Calculated properties

At the r2SCAN level, cubic ordered CoGa$_{0.25}$Al$_{0.75}$ (space group Im$\bar{3}$m) shows a formation energy of -0.45 eV/atom.

At the r2SCAN level, triclinic KMg$_{6}$AlGe$_{3}$O$_{13}$(OH)F (space group P1) shows a bulk modulus of 56 GPa.

According to r2SCAN+U, monoclinic Mn$_{3}$(PO$_{4}$)$_{2}$ (100) (space group P2$_{1}$/c) has a surface energy of 0.53 J/m2.

At the r2SCAN+rVV10 level, rock-salt RbI (space group Fm-3m) shows a volume of 48.7 Å³/atom. When RbI (Fm-3m) is measured, the volume is 49.47 Å³/atom (diffraction).